DFT results

r²SCAN+D3(BJ) run on MoS₂ in P2₁/m, no. 11 finished: density = 4.882 g cm⁻³, ⟨dNN⟩ = 2.405 Å, unit-cell parameter a = 5.700 Å, unit cell dimension b = 3.207 Å, c-axis length = 11.97 Å, ∠(a, c) of the conventional cell = 95.36 deg [measured: MoS2 (molybdenite, P63/mmc): density = 4.92 g/cm³]
GGA-PBE run on HgGaSe2 in I-42m finished: density = 6.896 g cm⁻³, ⟨dNN⟩ = 2.628 Å, unit-cell parameter a = 6.900 Å, c-axis length = 8.664 Å, mean distance between the Hg site and its first-shell neighbors = 3.139 Å
GGA-PBE run on FeIrPt₂ in Fm3̄m, no. 225 finished: density = 17.78 g cm⁻³, ⟨dNN⟩ = 2.685 Å, unit-cell parameter a = 6.201 Å, mean distance between the platinum site and the 8 closest atoms = 2.685 Å
GGA-PBEsol run on HfSiO₄ in Pmn2₁, no. 31 finished: density = 7.439 g cm⁻³, ⟨dNN⟩ = 1.860 Å, unit-cell parameter a = 2.977 Å, unit cell dimension b = 9.116 Å, c-axis length = 4.452 Å, mean distance between the hafnium site and the 6 closest atoms = 2.046 Å [measured: HfSiO4 (hafnon, zircon type, I41/amd): density = 7 g/cm³]
GGA-PBEsol run on Sn₆BiAs₃ in R3̄m, no. 166 finished: density = 6.034 g cm⁻³, ⟨dNN⟩ = 2.911 Å, unit-cell parameter a = 9.821 Å, c-axis length = 11.33 Å, mean distance between the bismuth site and the 6 closest atoms = 3.135 Å
GGA-PBEsol run on LaBi₂O₄Cl in P4/mmm, no. 123 finished: density = 7.819 g cm⁻³, ⟨dNN⟩ = 2.414 Å, unit-cell parameter a = 3.934 Å, c-axis length = 9.006 Å, mean distance between the lanthanum site and the 8 closest atoms = 2.476 Å [measured: a = 3.955, c = 9.127 Å (X-ray and neutron powder diffraction)]
GGA-PBEsol run on Al3GaSb4 in P-43m, -1% biaxial strain in the (001) plane finished: density = 4.603 g cm⁻³, ⟨dNN⟩ = 2.650 Å, shortest bond length from Ga to its first coordination sphere = 2.646 Å, longest Ga bond length in the first coordination shell = 2.646 Å, lattice strain Δd/d0 of the (001) planes = 0.963 %
LDA run on Pd₂Zn₃ in P4/mmm, no. 123 finished: density = 10.12 g cm⁻³, ⟨dNN⟩ = 2.605 Å, unit-cell parameter a = 2.834 Å, c-axis length = 16.71 Å, mean distance between the Zn site and its first-shell neighbors = 2.665 Å
GGA-PBE run on Fe3Pt2Co3 in P-4m2 finished: density = 12.06 g cm⁻³, ⟨dNN⟩ = 2.598 Å, unit-cell parameter a = 3.678 Å, c-axis length = 7.477 Å, mean distance between the cobalt site and the 12 closest atoms = 2.610 Å
GGA-PBE run on KBiZr₂O₆ in Pmm2, no. 25 finished: density = 5.897 g cm⁻³, ⟨dNN⟩ = 2.157 Å, unit-cell parameter a = 4.144 Å, unit cell dimension b = 8.415 Å, c-axis length = 4.252 Å, mean distance between the zirconium site and the 6 closest atoms = 2.125 Å
GGA-PBE run on PdCo₃ in R3̄m, no. 166 finished: density = 9.657 g cm⁻³, ⟨dNN⟩ = 2.498 Å, unit-cell parameter a = 2.596 Å, c-axis length = 25.03 Å, mean distance between the palladium site and the 12 closest atoms = 2.635 Å
GGA-PBEsol run on ordered Ga₀.₅In₀.₅P₀.₂₅Sb₀.₇₅ in R3m, no. 160 finished: density = 5.407 g cm⁻³, ⟨dNN⟩ = 2.623 Å, unit-cell parameter a = 4.352 Å, c-axis length = 42.99 Å, mean distance between the indium site and the 4 closest atoms = 2.732 Å